| formula | symmetry | system | functional | V/N [Å³/atom] | experimental value |
|---|---|---|---|---|---|
| hexagonal Mg3PtZn3Ge2 | P-62m | - | PET-OMAD-S (machine-learned potential) | 17.0 | - |
| spinel zinc gallate | Fd-3m | uniaxially strained by +3% along [110] | DFT-HSE06 | 10.5 | - |
| rhombohedral lanthanum ferrite | - | - | CHGNet 0.3.0 (machine-learned potential) | 12.5 | LaFeO3 (Pnma): volume 12.14 Å³/atom (275 K, diffraction) |
| Mg2Zn3O5 | Imm2 | - | rev-vdW-DF2 | 12.1 | - |
| SrZnO2 | Pnma | - | DFT (LDA) | 12.6 | volume 13.90 Å³/atom (diffraction) |
| orthorhombic In4AsSb3 | Pmm2 | - | DFT (LDA) | 32.2 | - |
| rhombohedral CuSiAsSe | R3m | - | DFT-r2SCAN | 20.7 | - |
| CuAu-type copper indium sulfide | - | +1% equibiaxial strain in (001) | PET-MAD-S 1.6+D3(BJ) (machine-learned potential) | 21.0 | unstrained CuInS2 (I-42d): volume 21.22 Å³/atom (diffraction) |
| hexagonal Ta6GeSi2 | P-62m | - | PET-OMat-S (machine-learned potential) | 16.7 | - |
| tetragonal Cd4SnSe5 | I4/mmm | - | DFT-PBEsol | 23.0 | - |
| trigonal TiMo3Si2C6 | P3m1 | uniaxially strained by -1.5% along [0001] | DFT-r2SCAN | 11.9 | - |
| trigonal Zr3S2Se4 | P-3m1 | +1% equibiaxial strain in (0001) | HSE06+D3(BJ) | 23.3 | - |
| orthorhombic Ga2NSb | Pmc2_1 | uniaxially strained by -2.4% along [100] | DFT-PBEsol | 18.4 | - |
| tetragonal cupric oxide (CuO) | P4_2/mmc | - | DFT (LDA) | 10.3 | CuO (C2/c): volume 10.13 Å³/atom (diffraction) |
| MgZnSn | P63mc | - | DFT-r2SCAN | 21.1 | - |
| hexagonal hafnium ditelluride (HfTe2) | P6_3mc | pressurized to 6 GPa | r2SCAN+D3(BJ) | 27.0 | - |